First-principles data

At the LDA level, alpha-As2Te3 shows a bulk modulus of 38 GPa. As measured, it has a bulk modulus of 24 GPa (powder, high-pressure X-ray diffraction). According to revPBE, Tl6SI4 in P4/mnc (remark: it relaxed far from the starting structure) has a formation energy of -0.6 eV per atom. Measurements on it find a formation enthalpy of -595 kJ/mol (at 298 K, by electromotive force measurements). According to vdW-DF3-opt2, K2AgIn3Se6 in C2/c has a volume of 30 Å³ per atom. Experiment gives K2AgIn3Se6 (C2/c) a volume of 29.69 Å³/atom (293 K, diffraction). According to r2SCAN, phenacite (Be2SiO4) (crystal structure from r2SCAN with D4 dispersion) (remark: of the electrons alone, at long wavelengths) has a refractive index of 1.66 and a birefringence of 0.0144. Measurements on it find a refractive index of 1.654 (phenacite, at 589 nm, single listed index) and a size of the birefringence of 0.016 (phenakite, single crystal, at 589 nm). According to rVV10, InAlP2 in I-42d has a formation energy of -0.5 eV per atom. According to r2SCAN+rVV10, Li2GeO3 in Cmc21 has an isotropic shear modulus of 44.7 GPa, an isotropic Young's modulus of 113 GPa, an isotropic Poisson's ratio of 0.261, an elastic constant C11 of 137 GPa, an elastic constant C12 of 50.6 GPa and an elastic constant C13 of 52.4 GPa. At the RPBE level, inverse spinel CoGa2O4 in Imma (remark: in its own antiferromagnetic order) shows a magnetic moment of 0.0 μB per atom. According to B3LYP, TmPO4 in I41/amd has a bulk modulus of 150 GPa. Experiment gives it a bulk modulus of 144 GPa (zircon, 300 K, high-pressure XRD). According to r2SCAN, Cd4P2I3 in Pbca has a lattice constant a of 12.710 Å, a lattice constant b of 13.050 Å and a lattice constant c of 12.805 Å. In the lab, Cd4P2I3 (Pbca) shows a = 12.654, b = 12.89, c = 12.725 Å (diffraction, on the paper's own axes). At the vdW-DF2 level, tetragonal BiOBr (remark: without LO-TO splitting) shows a highest zone-center phonon of 423 cm⁻¹. According to r2SCANh, 1T-SnSe2 has a volume of 28 Å³ per atom. Measurements on it find a volume of 25.74 Å³/atom (diffraction). At the PBE level, body-centered cubic Ag3PO4 shows a volume of 14 Å³ per atom. In the lab, it shows a volume of 13.68 Å³/atom (diffraction). At the rVV10 level, TmAu2 in I4/mmm shows a formation energy of -0.9 eV per atom. At the vdW-DF2 level, V5Ge3 in I4/mcm shows a spin moment of V of 0.00 μB. At the HSEsol level, NaInTe2 in I4/mcm shows a volume of 30 Å³ per atom. In experiments on it, the volume is 31.53 Å³/atom (diffraction). At the HSE06+D3 level, ZnCo2O4 in Fd-3m shows a calculated band gap of 4.1 eV. As measured, ZnCo2O4 (Fd-3m) has an optical gap of 2.26 eV (film, optical transmission).